{"formula": "orthorhombic PbNi2O3", "sg": "Cmmm, orthorhombic", "case": "P = 6 GPa", "xc": "DFT (r2SCAN)", "lattice constant a [Å]": 3.706, "lattice constant b [Å]": 11.56, "lattice constant c [Å]": 3.561, "density [g/cm³]": 8.112, "mean distance to the nearest neighbour [Å]": 1.979, "shortest distance from Ni to its first shell of neighbours [Å]": 1.857}
{"formula": "monoclinic Ni2Ge2O7", "sg": "C2/m, monoclinic", "xc": "PBE+U", "lattice constant a [Å]": 6.051, "lattice constant b [Å]": 8.741, "lattice constant c [Å]": 4.952, "β of the conventional cell [°]": 98.00}
{"formula": "Mo4SSe7", "sg": "P3m1", "case": "-1.2% biaxial strain in the (0001) plane", "xc": "PBE+D3(BJ)", "lattice constant a [Å]": 3.222, "lattice constant c [Å]": 25.41, "density [g/cm³]": 7.040, "mean distance to the nearest neighbour [Å]": 2.500, "shortest distance from Se to its first shell of neighbours [Å]": 2.517, "longest distance from Se to its first shell of neighbours [Å]": 2.525}
{"formula": "orthorhombic InBAsSb", "sg": "Pmm2, orthorhombic", "case": "+0.5% (001) biaxial strain", "xc": "DFT (PBEsol)", "lattice constant a [Å]": 3.446, "lattice constant b [Å]": 4.068, "lattice constant c [Å]": 6.381, "density [g/cm³]": 5.984, "mean distance to the nearest neighbour [Å]": 2.283, "shortest distance from B to its first shell of neighbours [Å]": 2.072}
{"formula": "Ti2AlN", "sg": "P63/mmc", "case": "-2% biaxial strain in the (0001) plane", "xc": "DFT (PBEsol)", "lattice constant a [Å]": 2.905, "lattice constant c [Å]": 13.69, "density [g/cm³]": 4.540, "mean distance to the nearest neighbour [Å]": 2.236, "shortest distance from N to its first shell of neighbours [Å]": 2.046, "longest distance from N to its first shell of neighbours [Å]": 2.046, "observed": "unstrained Ti2AlN (H phase, P63/mmc): density 4.31 g/cm³ (298 K, from X-ray lattice parameters); unstrained Ti2AlN (P63/mmc): a = 2.987 Å (powder, X-ray diffraction)"}
{"formula": "WMo7N8", "sg": "Cm", "case": "+1.5% biaxial strain in the (010) plane", "xc": "DFT (r2SCAN)", "lattice constant a [Å]": 10.19, "lattice constant b [Å]": 5.679, "lattice constant c [Å]": 5.718, "density [g/cm³]": 9.707, "mean distance to the nearest neighbour [Å]": 2.166, "shortest distance from Mo to its first shell of neighbours [Å]": 2.133}
{"formula": "rhombohedral Pt4VNb3O13", "sg": "R3m, rhombohedral", "xc": "PBE+U", "lattice constant a [Å]": 7.694, "lattice constant c [Å]": 16.74}
{"formula": "CaFe2O4-type CaCo2O4", "xc": "DFT (r2SCAN)", "lattice constant a [Å]": 8.780, "lattice constant b [Å]": 2.905, "lattice constant c [Å]": 10.26, "density [g/cm³]": 5.630, "mean distance to the nearest neighbour [Å]": 1.971, "shortest distance from Co to another atom [Å]": 1.896, "observed": "a = 8.789, b = 2.901, c = 10.282 Å (powder X-ray diffraction, on the paper's own axes)"}
{"formula": "MoSSe", "case": "sheet", "xc": "DFT (PBEsol)", "lattice constant a [Å]": 3.204, "lattice constant b [Å]": 5.541, "mean distance to the nearest neighbour [Å]": 2.429, "height between the outermost atoms [Å]": 3.361}
{"formula": "tetrarooseveltite (bismuth arsenate)", "xc": "DFT (PBEsol)", "lattice constant a [Å]": 5.107, "lattice constant c [Å]": 11.65, "density [g/cm³]": 7.608, "mean distance to the nearest neighbour [Å]": 1.839, "observed": "a = 5.085, c = 11.69 Å (tetrarooseveltite, scheelite type), density 7.64 g/cm³ (tetrarooseveltite, scheelite type, from X-ray cell)"}
{"formula": "monoclinic ordered Ga1.5Al0.5O3", "sg": "Cm, monoclinic", "case": "P = 6 GPa", "xc": "DFT (PBEsol)", "lattice constant a [Å]": 11.96, "lattice constant b [Å]": 2.977, "lattice constant c [Å]": 5.732, "density [g/cm³]": 5.568, "mean distance to the nearest neighbour [Å]": 1.840, "shortest distance from Ga to its first shell of neighbours [Å]": 1.819}
{"formula": "orthorhombic AuCuSn2", "sg": "Pnnm, orthorhombic", "xc": "DFT (PBE)", "lattice constant a [Å]": 5.330, "lattice constant b [Å]": 7.403, "lattice constant c [Å]": 4.393, "density [g/cm³]": 9.541, "mean distance to the nearest neighbour [Å]": 2.722, "shortest distance from Au to its first shell of neighbours [Å]": 2.665}
{"formula": "trigonal Pb2ZnSeTe2", "sg": "P3m1, trigonal", "case": "P = 6 GPa", "xc": "DFT (r2SCAN)", "lattice constant a [Å]": 4.181, "lattice constant c [Å]": 10.47, "density [g/cm³]": 8.528, "mean distance to the nearest neighbour [Å]": 2.912, "shortest distance from Pb to its first shell of neighbours [Å]": 2.964, "longest distance from Pb to its first shell of neighbours [Å]": 3.172}
{"formula": "monoclinic FeCo3Ni", "sg": "Cm, monoclinic", "xc": "DFT (PBEsol)", "lattice constant a [Å]": 8.135, "lattice constant b [Å]": 2.453, "lattice constant c [Å]": 6.040, "density [g/cm³]": 9.184, "mean distance to the nearest neighbour [Å]": 2.443, "β of the conventional cell [°]": 119.1}
{"formula": "trigonal ordered W0.5Mo0.5S1.75Se0.25", "sg": "P3m1, trigonal", "case": "-1% (0001) biaxial strain", "xc": "PBE+D3(BJ)", "lattice constant a [Å]": 3.134, "lattice constant c [Å]": 24.46, "density [g/cm³]": 6.888, "mean distance to the nearest neighbour [Å]": 2.408, "shortest distance from S to its first shell of neighbours [Å]": 2.387, "longest distance from S to its first shell of neighbours [Å]": 2.404}
{"formula": "tetragonal ScZnTlC2", "sg": "P-4m2, tetragonal", "case": "P = 10 GPa", "xc": "DFT (PBE)", "lattice constant a [Å]": 3.775, "lattice constant c [Å]": 5.343, "density [g/cm³]": 7.386, "mean distance to the nearest neighbour [Å]": 2.235, "shortest distance from C to its first shell of neighbours [Å]": 2.177, "longest distance from C to its first shell of neighbours [Å]": 2.177}
{"formula": "orthorhombic Ca4Ni6WO16", "sg": "Fmm2, orthorhombic", "xc": "PBE+U", "lattice constant a [Å]": 13.66, "lattice constant b [Å]": 13.66, "lattice constant c [Å]": 9.654}
{"formula": "tetragonal MnFe2CoNi8", "sg": "P4/mmm, tetragonal", "case": "[001] axis strained uniaxially by -3%", "xc": "DFT (PBE)", "lattice constant a [Å]": 3.584, "lattice constant c [Å]": 10.37, "density [g/cm³]": 8.660, "mean distance to the nearest neighbour [Å]": 2.478, "shortest distance from Fe to its first shell of neighbours [Å]": 2.470, "longest distance from Fe to its first shell of neighbours [Å]": 2.535}
{"formula": "cubic Hf3NbC4", "sg": "Pm-3m, cubic", "case": "P = 8 GPa", "xc": "DFT (PBE)", "lattice constant a [Å]": 4.557, "density [g/cm³]": 11.87, "mean distance to the nearest neighbour [Å]": 2.278, "shortest distance from Nb to its first shell of neighbours [Å]": 2.278, "longest distance from Nb to its first shell of neighbours [Å]": 2.278, "change in volume [%]": -2.899}
{"formula": "rhombohedral GeBi2Te4", "sg": "R-3m, rhombohedral", "xc": "rVV10", "lattice constant a [Å]": 4.431, "lattice constant c [Å]": 41.89, "density [g/cm³]": 6.999, "mean distance to the nearest neighbour [Å]": 3.091, "observed": "a = 4.324, c = 41.38 Å (hexagonal), density 7.512 g/cm³ (trigonal, X-ray density)"}
{"formula": "orthorhombic VW3Ge4Si4", "sg": "Imm2, orthorhombic", "case": "P = 2.5 GPa", "xc": "DFT (PBE)", "lattice constant a [Å]": 4.603, "lattice constant b [Å]": 9.207, "lattice constant c [Å]": 8.046, "density [g/cm³]": 9.792, "mean distance to the nearest neighbour [Å]": 2.620, "shortest distance from W to its first shell of neighbours [Å]": 2.629}
{"formula": "tetragonal cesium tetrachlorochromate(II)", "sg": "I4/mmm, tetragonal", "case": "+2% (001) biaxial strain", "xc": "DFT (PBEsol)", "lattice constant a [Å]": 5.134, "lattice constant c [Å]": 16.29, "density [g/cm³]": 3.554, "mean distance to the nearest neighbour [Å]": 2.739, "shortest distance from Cr to its first shell of neighbours [Å]": 2.383, "longest distance from Cr to its first shell of neighbours [Å]": 2.567, "observed": "unstrained Cs2CrCl4 (tetragonal, I4/mmm): a = 5.215, c = 16.46 Å"}
{"formula": "ZrNbC2", "sg": "R-3m", "case": "+0.75% uniaxial strain along [0001]", "xc": "DFT (PBE)", "lattice constant a [Å]": 3.229, "lattice constant c [Å]": 16.04, "density [g/cm³]": 7.158, "mean distance to the nearest neighbour [Å]": 2.277, "shortest distance from C to its first shell of neighbours [Å]": 2.259, "longest distance from C to its first shell of neighbours [Å]": 2.331}
{"formula": "orthorhombic PtNiAgCu5", "sg": "Pmm2, orthorhombic", "xc": "DFT (PBEsol)", "lattice constant a [Å]": 3.599, "lattice constant b [Å]": 3.728, "lattice constant c [Å]": 7.378, "density [g/cm³]": 11.40, "mean distance to the nearest neighbour [Å]": 2.518, "shortest distance from Ag to its first shell of neighbours [Å]": 2.586}